{"formula": "SrCoRhP2", "sg": "I-4m2", "xc": "r²SCAN", "magnetization M [μB/atom]": 0.00}
{"formula": "NbRu4Sn3", "sg": "I4/mmm, tetragonal", "xc": "r²SCAN", "Ru-projected spin moment magnitude from a calculation with spin-orbit coupling [μ_B]": 0.25, "total spin moment M_spin with spin–orbit coupling (SOC) [μB per formula unit]": 0.95}
{"formula": "Rb2CoCrS4", "sg": "Fddd, orthorhombic", "xc": "r2SCAN+rVV10", "electron density-of-states effective mass [m₀]": 4.8, "Nc at 300 K [cm^-3]": 2.6e+20, "energy separation to the next conduction band of the same spin [eV]": 0.00, "energy of the opposite-spin conduction band minimum above the CBM [eV]": 1.17, "hole effective mass mh* [m₀]": 4.1, "effective hole mass for density of states calculations [m₀]": 8.5}
{"formula": "LaFeGa6", "sg": "P4/mmm, tetragonal", "xc": "r²SCAN", "magnetization M [μB/atom]": 0.00}
{"formula": "TlCrSeO6", "sg": "P312", "xc": "r²SCAN", "partial DOS of Tl 6s states at EF per eV and Tl atom": 0.003, "partial DOS of Tl 6p states at EF per eV and Tl atom": 0.002, "partial DOS of Cr 3d states at EF per eV and Cr atom": 0.19, "partial DOS of Se 4p states at EF per eV and Se atom": 0.003, "partial DOS of O 2p states at EF per eV and O atom": 0.017}
{"formula": "Hf3Ru4Ge", "sg": "Pmmm, orthorhombic", "xc": "r²SCAN", "remark": "metallic, and in good metals electrons carry most of the heat", "B/G ratio": 1.99, "longitudinal elastic wave velocity (vl) [km s⁻¹]": 5.25, "transverse elastic wave velocity vt [km s⁻¹]": 2.88, "average speed of sound [km s⁻¹]": 3.21, "Debye temperature (ΘD) [K]": 379, "theoretical minimum κL [W m⁻¹ K⁻¹]": 0.96}
{"formula": "Cs2Sr2SbP", "sg": "P4mm, tetragonal", "xc": "r2SCAN with spin–orbit coupling", "valence-band spin splitting Δv [meV]": 0.00, "spin splitting of the conduction band [meV]": 0.00}
{"formula": "KRu4O8", "sg": "I4/m, tetragonal", "xc": "r²SCAN", "3p-projected electron count per K site in the occupied bands": 6.0, "occupied K 3p band center relative to the Fermi level [eV]": -13.77, "4d-projected electron count per Ru site in the occupied bands": 6.0, "occupied Ru 4d band center relative to the Fermi level [eV]": -3.34, "2p-projected electron count per O site in the occupied bands": 4.8, "occupied O 2p band center relative to the Fermi level [eV]": -5.03}
{"formula": "CrNiP", "sg": "P-62m", "observed": "CrNiP (Pnma): net moment 0.272 μB/atom (with 9.7% by weight of a second CrNiP phase, at 4.2 K, from an Arrott plot of magnetisation, on a polycrystal)", "xc": "r²SCAN", "magnetization M [μB/atom]": 1.01}
{"formula": "Na3MgIr2O6", "sg": "C2/m, monoclinic", "xc": "r²SCAN", "electron effective mass me* along the b direction [m₀]": 23, "me* along [10−1] [m₀]": 38}
{"formula": "FrHBr2", "sg": "C2/c", "xc": "r2SCAN+rVV10", "average Bader volume of Fr [Å³]": 44.3, "average Bader volume of H [Å³]": 3.8, "average Bader volume of Br [Å³]": 43.8}
{"formula": "K2UTaO6", "sg": "Fm-3m", "xc": "r2SCAN+U shifted to the HSE06 gap", "zero-frequency electronic refractive index": 2.03, "electronic dielectric constant": 4.14, "RI at 589 nm": 2.09, "Abbe value": 27, "direct-transition absorption onset at α = 1 × 10⁴ cm⁻¹ [eV]": 4.88, "calculated absorption onset energy minus bandgap [eV]": 1.09}
{"formula": "KNa3Al4Ge4O16", "sg": "P21, monoclinic", "xc": "r2SCAN with spin–orbit coupling", "valence-band spin splitting Δv [meV]": 0.00, "spin splitting of the conduction band [meV]": 0.00}
{"formula": "Ce2IrPdGe4", "sg": "Amm2, orthorhombic", "xc": "r²SCAN", "total DOS at the Fermi energy calculated with SOC [per eV per atom]": 0.64}
{"formula": "Hf4SnSb7", "sg": "Pm, monoclinic", "case": "Mössbauer signal from 121Sb nuclei", "xc": "r²SCAN", "mean isomer shift δ with respect to InSb [mm/s]": 0.13}
{"formula": "TlSrHoCl6", "sg": "P-31c, trigonal", "xc": "r2SCAN+rVV10 shifted to the HSE06 gap", "remark": "4f levels left out", "direct-transition absorption onset at α = 1 × 10⁴ cm⁻¹ [eV]": 5.62, "calculated absorption onset energy minus bandgap [eV]": 0.21, "direct-transition absorption onset at α = 10 × 10⁴ cm⁻¹ [eV]": 5.83, "direct absorption coefficient at 589 nm [per μm]": 0.00, "ideal solar cell efficiency for a 0.5 μm thick absorber with direct absorption only [%]": 0.0}
{"formula": "Tl4Zr6CCl18", "sg": "C2/m, monoclinic", "xc": "r2SCAN+rVV10", "⟨q_Bader⟩(Tl) [e]": 0.78, "⟨q_Bader⟩(Zr) [e]": 1.99, "⟨q_Bader⟩(C) [e]": -2.45, "⟨q_Bader⟩(Cl) [e]": -0.70}
{"formula": "Ba5Sb2O2", "sg": "C2/m", "xc": "r2SCAN+rVV10", "average Bader volume of Ba [Å³]": 29.6, "average Bader volume of Sb [Å³]": 59.1, "average Bader volume of O [Å³]": 17.7}
{"formula": "Sr5Al10Si14O48", "sg": "P1, triclinic", "xc": "r²SCAN", "nearest-neighbour Si–O distance [angstrom]": 1.58, "nearest-neighbour Al–O distance [angstrom]": 1.70, "nearest-neighbour Sr–O distance [angstrom]": 2.38}
{"formula": "LaNiAuGe2", "sg": "I-4m2", "xc": "r²SCAN", "heat of formation [eV/atom]": -0.62}
{"formula": "TlPbI2Cl", "sg": "Cmcm, orthorhombic", "xc": "r2SCAN+rVV10", "⟨q_Bader⟩(Tl) [e]": 0.67, "⟨q_Bader⟩(Pb) [e]": 1.12, "⟨q_Bader⟩(I) [e]": -0.54, "⟨q_Bader⟩(Cl) [e]": -0.71}
{"formula": "thiospinel CuZr2S4", "xc": "r²SCAN", "interband imaginary permittivity ε″ at 3 eV": 5.0, "interband imaginary permittivity ε″ at 5 eV": 5.6}
{"formula": "zinc metagermanate", "sg": "C2/c, monoclinic", "xc": "r²SCAN", "conduction-band effective mass [m₀]": 0.30}
{"formula": "BaPtBi3", "sg": "Pmn21, orthorhombic", "xc": "r2SCAN+rVV10", "6p-projected electron count per Bi site in the occupied bands": 3.5, "occupied Bi 6p band center relative to the Fermi level [eV]": -2.85}
{"formula": "Ba2ZnGa3", "sg": "Cm, monoclinic", "xc": "r²SCAN", "elastic modulus c44 [GPa]": 32.1, "elastic modulus c55 [GPa]": 16.4, "elastic modulus c66 [GPa]": 28.9, "elastic modulus c15 [GPa]": 14.7, "elastic modulus c25 [GPa]": -4.6, "elastic modulus c35 [GPa]": 10.6}
{"formula": "AgZnPdF6", "sg": "C2/c, monoclinic", "xc": "r²SCAN", "4d-projected electron count per Ag site in the occupied bands": 9.8, "occupied Ag 4d band centre relative to the VBM [eV]": -1.13, "3d-projected electron count per Zn site in the occupied bands": 10, "occupied Zn 3d band centre relative to the VBM [eV]": -4.81, "4d-projected electron count per Pd site in the occupied bands": 8.0, "occupied Pd 4d band centre relative to the VBM [eV]": -3.37}
{"formula": "Tl5Cu14Se10", "sg": "C2/m", "xc": "r²SCAN", "nearest-neighbour Cu–Se distance [angstrom]": 2.36, "nearest-neighbour Tl–Se distance [angstrom]": 3.23}
{"formula": "Ag2ZnGa", "sg": "P4/mmm, tetragonal", "xc": "r²SCAN", "worst-axis ρ0λ [×10⁻¹⁶ Ω m²]": 11.2}
{"formula": "CaLa2Cu3", "sg": "P4/mmm, tetragonal", "xc": "r²SCAN", "density of states at the Fermi level [per eV per atom]": 0.76}
{"formula": "K2DyTmSe4", "sg": "P2/m, monoclinic", "xc": "HSE06", "remark": "4f levels left out", "calculated Eg^dir [eV]": 2.72}
{"formula": "YbPtIn", "sg": "P-62m, hexagonal", "xc": "r²SCAN", "color coordinate L*": 78, "CIE 1976 a* coordinate": 2, "CIELAB b*": 7, "C* (CIELAB color)": 8}
{"formula": "TlNiInBr6", "sg": "P312", "xc": "r2SCAN+U+rVV10", "conduction-band effective mass [m₀]": 5.70}